First-principles data

DSH predicts that orthorhombic scandium bismuth oxide ScBiO4 (space group Cmmm) has a computed E_g^dir of 2.602 eV.

DFT-HSE06 gives tetragonal strontium silver lead sulfide SrAg2PbS4 (space group I-42m) (uniaxially strained by -0.75% along [100]) a computed bandgap of 0.00 eV.

PET-OMAD-S (machine-learned potential) predicts that monoclinic titanium vanadium carbide Ti2V3C4 (space group C2/m) has a Hill-averaged shear modulus G_H of 138.6 GPa, a VRH Young's modulus of 345.2 GPa, an isotropic Poisson ratio (VRH) of 0.245, a longitudinal sound speed in the polycrystalline material of 8.690 km/s, a transverse sound velocity v_t of the polycrystalline aggregate of 5.047 km/s and an elastic-constant Debye temperature T_D of 772.4 K.

SCAN predicts that tetragonal Ge1 Si2 (space group I-4m2) (-2% (001) biaxial strain) has a strain energy E_s of 9.500 meV atom⁻¹ and an average of the two in-plane principal stresses (tension taken as positive) of -3.710 GPa.

optB88-vdW gives monoclinic Cl1 I2 Rh1 (space group C2/m) an E_f of -0.71 eV per atom.

DFT-r2SCAN gives tetragonal magnesium tin sulfide MgSn2S3 (space group I4/mmm) an E_f of -0.78 eV per atom.

DFT-PBEsol gives Ag2TiF6 (space group P-31m) (remark: doubtful: the cell is unstable against strain in DFT) a C11 of 65.34 GPa, a C12 of 54.58 GPa, a C13 of 63.48 GPa, a C33 of 88.24 GPa and a C44 of 3.83 GPa.

r²SCAN+D3(BJ) predicts that alpha-Bi2SeO5 (space group Aem2) (+1.6% uniaxial strain along [001]) (remark: without LO-TO splitting) has a highest phonon wavenumber at q = 0 (without LO–TO splitting) of 817 cm⁻¹.

DFT-r2SCAN gives rhombohedral Al2 As2 In3 Sb3 (space group R3m) (1.5 GPa) (remark: without LO-TO splitting) a highest phonon wavenumber at q = 0 (without LO–TO splitting) of 357 cm⁻¹.

PET-OMAD-S (machine-learned potential) predicts that ZnSe (space group P3m1) (+1% biaxial strain in the (0001) plane) has a volume per atom of 22.7 Å³/atom. Experimentally, unstrained ZnSe (F-43m) has a volume of 22.76 Å³/atom (diffraction).

DFT-r2SCAN gives tetragonal cadmium gadolinium platinum germanide CdGdPtGe2 (space group I-4m2) a transverse sound velocity v_t of the polycrystalline aggregate of 2.042 km/s and an elastic-constant Debye temperature T_D of 252.7 K.

BEEF-vdW gives rhombohedral sodium aluminum selenide NaAlSe2 (space group R-3m) a reciprocal of the direction-averaged inverse hole effective mass of 0.570 m_0, a Hill-averaged shear modulus G_H of 31.50 GPa, a VRH Young's modulus of 77.53 GPa, a C11 of 105.1 GPa and a C12 of 32.64 GPa.

DFT-HSE06 predicts that tetragonal C1 Hf1 N3 Ti3 (space group P4mm) has a near-Fermi-level density of states (DOS, window half-width ≈ 0.2 eV) of 0.286 states/eV per atom.

DFT-r2SCAN gives zinc-blende BeS (space group F-43m) (-1% biaxial strain in the (111) plane) a volume per atom of 14.2 Å³/atom.

LAK predicts that W2CSi (space group Pmm2) has a near-Fermi-level density of states (DOS, window half-width ≈ 0.2 eV) of 0.428 states/eV per atom and a mean Fermi speed of 3.690 10⁵ m/s.

DFT-PBEsol gives CuAg3Si2Se6 (space group P1) (at 1.5 GPa) (remark: without LO-TO splitting) a highest phonon wavenumber at q = 0 (without LO–TO splitting) of 452 cm⁻¹.

HSE06+D3 predicts that monoclinic Br1 I2 Sc1 (space group C2/m) (3 GPa) has a computed bandgap of 2.07 eV.

PET-OMat-S (machine-learned potential) predicts that Sn3Ge5 (space group Amm2) has an E_f of 0.06 eV per atom.

MACE-MPA-0 (machine-learned potential) gives orthorhombic yttrium ruthenium silicide Y2RuSi (space group Amm2) (remark: without LO-TO splitting) a highest phonon wavenumber at q = 0 (without LO–TO splitting) of 291 cm⁻¹.

DFT-HSE06 predicts that monoclinic As1 In3 S3 (space group Cm) (uniaxially strained by +3% along [001]) has a volume per atom of 29.0 Å³/atom.

LDA+SOC predicts that ScAg2In (space group Fm-3m) (remark: doubtful: it includes the strain energy of another functional's geometry) has an E_f of -0.36 eV per atom.

DFT-r2SCAN gives orthorhombic C1 Si5 (space group Imm2) a volume per atom of 16.3 Å³/atom.

DFT-HSE06 gives tetragonal Ti-Cd-Ga compound TiCdGa2 (space group P4/mmm) a compression modulus of 102 GPa.

EAM (force field) predicts that CoPtCu10 (space group C2/m) (at 3 GPa) has a min. optical phonon freq. at Γ (imag. as negative) of 91.55 cm⁻¹.